Simulation summary

vdW-DF-cx gives CS14 [R-3m, rhombohedral] a computed lowest direct band-gap energy E_dir of 2.240 eV. DFT-PBEsol gives NaPCO [R-3, rhombohedral] a computed lowest direct band-gap energy E_dir of 2.934 eV. r2SCAN50 predicts that Pb2O3 [P2_1/c, monoclinic] (at 8 GPa) has a computed lowest direct band-gap energy E_dir of 4.660 eV. Experiment gives Ba2LaBiO6 (C2/m) a band gap of 1.6 eV (optical absorption). PBEsol+D3 gives Ba2LaBiO6 [C2/m, monoclinic] a computed lowest direct band-gap energy E_dir of 1.695 eV.